DFT results

r2SCAN predicts that stibnite diantimony trisulfide (Pnma, #62) has a modulus of elasticity in shear (isotropic) of 13.0 GPa, an isotropic Young's modulus of 32.3 GPa, a Poisson's ratio of a randomly oriented polycrystal of 0.241, a single-crystal elastic constant C11 of 20.5 GPa, a single-crystal elastic constant C12 of 11.9 GPa and a single-crystal elastic constant C13 of 8.4 GPa.
r2SCAN+rVV10 predicts that cubic perovskite potassium trifluoromanganate has a modulus of elasticity in shear (isotropic) of 31.8 GPa, an isotropic Young's modulus of 83.4 GPa, a Poisson's ratio of a randomly oriented polycrystal of 0.309, a single-crystal elastic constant C11 of 133 GPa, a single-crystal elastic constant C12 of 42.6 GPa and a single-crystal elastic constant C13 of 42.6 GPa. Experiment gives KMnF3 (Pm-3m) a shear modulus of 30.96 GPa (perovskite, single crystal, 298 K, Hill average of single-crystal constants, ultrasonic pulse), a Poisson's ratio of 0.294 (cubic perovskite, 298 K, Hill average of single-crystal elastic constants, ultrasonic pulse), a C11 of 114.6 GPa (cubic, single crystal, Brillouin scattering) and a C12 of 40.5 GPa (cubic, single crystal, Brillouin scattering).
PBE gives cubic Y2O3 (Ia-3) a modulus of elasticity in shear (isotropic) of 62.6 GPa, an isotropic Young's modulus of 163 GPa, a Poisson's ratio of a randomly oriented polycrystal of 0.303, a single-crystal elastic constant C11 of 209 GPa, a single-crystal elastic constant C12 of 102 GPa and a single-crystal elastic constant C13 of 102 GPa. Measurements on it find a shear modulus of 65.5 GPa (cubic, polycrystal, 298 K, resonance), a Young's modulus of 175 GPa (298 K), a Poisson's ratio of 0.295 (293 K), a C11 of 223.6 GPa (single crystal, 295 K, Brillouin spectroscopy) and a C12 of 112.4 GPa (single crystal, 295 K, Brillouin spectroscopy).
vdW-DF-cx gives zinc-blende copper monochloride (F4̄3m, #216) a modulus of elasticity in shear (isotropic) of 7.69 GPa, an isotropic Young's modulus of 22.1 GPa, a Poisson's ratio of a randomly oriented polycrystal of 0.438, a single-crystal elastic constant C11 of 65.8 GPa, a single-crystal elastic constant C12 of 56.2 GPa and a single-crystal elastic constant C13 of 56.2 GPa. When CuCl (F-43m) is measured, the shear modulus is 8.9 GPa, the Young's modulus is 24.8 GPa, the Poisson's ratio is 0.396 (zincblende, Hill average from single-crystal stiffnesses, ultrasonic pulse), the C11 is 45.4 GPa (single crystal, 300 K) and the C12 is 36.3 GPa (cubic, single crystal, 298 K).
BEEF-vdW gives hcp elemental gadolinium a modulus of elasticity in shear (isotropic) of 21.3 GPa, an isotropic Young's modulus of 52.6 GPa, a Poisson's ratio of a randomly oriented polycrystal of 0.236, a single-crystal elastic constant C11 of 65.1 GPa, a single-crystal elastic constant C12 of 22.3 GPa and a single-crystal elastic constant C13 of 15.0 GPa. In the lab, Gd (P63/mmc) shows a shear modulus of 21.8 GPa (hexagonal), a Young's modulus of 56.2 GPa (low reliability), a Poisson's ratio of 0.254 (hcp), a C11 of 66.67 GPa (hexagonal, single crystal, 298 K), a C12 of 25 GPa (hcp, single crystal, 298 K) and a C13 of 20.73 GPa (single crystal, 300 K).
PBE gives scheelite lutetium lithium fluoride a modulus of elasticity in shear (isotropic) of 34.1 GPa, an isotropic Young's modulus of 89.9 GPa, a Poisson's ratio of a randomly oriented polycrystal of 0.317, a single-crystal elastic constant C11 of 125 GPa, a single-crystal elastic constant C12 of 50.5 GPa and a single-crystal elastic constant C13 of 58.3 GPa.
SCAN gives PbAlO₄B (Pnma, #62) a modulus of elasticity in shear (isotropic) of 58.0 GPa, an isotropic Young's modulus of 144 GPa, a Poisson's ratio of a randomly oriented polycrystal of 0.239, a single-crystal elastic constant C11 of 102 GPa, a single-crystal elastic constant C12 of 33.1 GPa and a single-crystal elastic constant C13 of 89.5 GPa.
PBE0 predicts that terbium tetraboride (P4/mbm, #127) has a modulus of elasticity in shear (isotropic) of 152 GPa, an isotropic Young's modulus of 360 GPa, a Poisson's ratio of a randomly oriented polycrystal of 0.182, a single-crystal elastic constant C11 of 478 GPa, a single-crystal elastic constant C12 of 75.7 GPa and a single-crystal elastic constant C13 of 32.5 GPa.
revPBE predicts that barium boride (Pm3̄m, #221) has a modulus of elasticity in shear (isotropic) of 126 GPa, an isotropic Young's modulus of 290 GPa, a Poisson's ratio of a randomly oriented polycrystal of 0.152, a single-crystal elastic constant C11 of 371 GPa, a single-crystal elastic constant C12 of 22.9 GPa and a single-crystal elastic constant C13 of 22.9 GPa. Measurements on it find a Young's modulus of 385 GPa (CaB6 type).
r2SCANh gives NaCl-type strontium monoselenide a modulus of elasticity in shear (isotropic) of 30.4 GPa, an isotropic Young's modulus of 74.5 GPa, a Poisson's ratio of a randomly oriented polycrystal of 0.227, a single-crystal elastic constant C11 of 105 GPa, a single-crystal elastic constant C12 of 15.7 GPa and a single-crystal elastic constant C13 of 15.7 GPa.
r2SCAN+rVV10 predicts that paraelectric antimony sulphoiodide (Pnma, #62) has a modulus of elasticity in shear (isotropic) of 12.3 GPa, an isotropic Young's modulus of 30.9 GPa, a Poisson's ratio of a randomly oriented polycrystal of 0.260, a single-crystal elastic constant C11 of 32.0 GPa, a single-crystal elastic constant C12 of 10.6 GPa and a single-crystal elastic constant C13 of 9.4 GPa.
PBE+D3 predicts that alpha-diarsenic tritelluride (C2/m, #12) has a modulus of elasticity in shear (isotropic) of 25.4 GPa, an isotropic Young's modulus of 61.0 GPa, a Poisson's ratio of a randomly oriented polycrystal of 0.204, a single-crystal elastic constant C11 of 59.4 GPa, a single-crystal elastic constant C12 of 8.8 GPa and a single-crystal elastic constant C13 of 13.2 GPa.
HSEsol predicts that fluorite-type Ga₂Au has a modulus of elasticity in shear (isotropic) of 26.5 GPa, an isotropic Young's modulus of 72.9 GPa, a Poisson's ratio of a randomly oriented polycrystal of 0.373, a single-crystal elastic constant C11 of 116 GPa, a single-crystal elastic constant C12 of 85.2 GPa and a single-crystal elastic constant C13 of 85.2 GPa.
rVV10 gives rock-salt titanium(III) nitride a modulus of elasticity in shear (isotropic) of 180 GPa, an isotropic Young's modulus of 442 GPa, a Poisson's ratio of a randomly oriented polycrystal of 0.228, a single-crystal elastic constant C11 of 561 GPa, a single-crystal elastic constant C12 of 126 GPa and a single-crystal elastic constant C13 of 126 GPa. Measurements on it find a shear modulus of 210 GPa (polycrystal, 298 K), a Young's modulus of 343 GPa, a Poisson's ratio of 0.22 (ceramic), a C11 of 625 GPa (cubic) and a C12 of 171 GPa (cubic).
vdW-DF3-opt2 gives rutile MnF2 (P42/mnm) a modulus of elasticity in shear (isotropic) of 26.9 GPa, an isotropic Young's modulus of 73.6 GPa, a Poisson's ratio of a randomly oriented polycrystal of 0.367, a single-crystal elastic constant C11 of 104 GPa, a single-crystal elastic constant C12 of 85.6 GPa and a single-crystal elastic constant C13 of 75.6 GPa. In experiments on MnF2 (P42/mnm), the shear modulus is 30 GPa (single crystal, Voigt-Reuss-Hill average of measured single-crystal constants), the Poisson's ratio is 0.346 (rutile, 298 K, Hill average from single-crystal elastic constants, ultrasonic pulse), the C11 is 100.2 GPa (rutile, single crystal, resonance frequency), the C12 is 79.7 GPa (295 K, average of earlier room-temperature measurements) and the C13 is 71 GPa (rutile, single crystal, resonance frequency).
SCAN gives rock-salt NaCl (Fm-3m) a modulus of elasticity in shear (isotropic) of 18.9 GPa, an isotropic Young's modulus of 47.0 GPa, a Poisson's ratio of a randomly oriented polycrystal of 0.245, a single-crystal elastic constant C11 of 67.7 GPa, a single-crystal elastic constant C12 of 12.4 GPa and a single-crystal elastic constant C13 of 12.4 GPa. Experiment gives it a shear modulus of 15.3 GPa (halite), a Young's modulus of 39 GPa, a Poisson's ratio of 0.243 (298.15 K), a C11 of 49.1 GPa (293 K) and a C12 of 12.4 GPa (cubic, single crystal).